Computed values

## ReB4 (space group P6_3/mmc)
RPBE results
formation energy: -0.2 eV per atom

## Ti3O5(OH)2 (space group C2/m), on the r2SCAN+rVV10 structure
HISS results
calculated least direct gap: 5.62 eV
experiment: Ti3O5(OH)2 (layered trititanate, C2/m): band gap = 3.65 eV (nanostructure, UV-vis diffuse reflectance)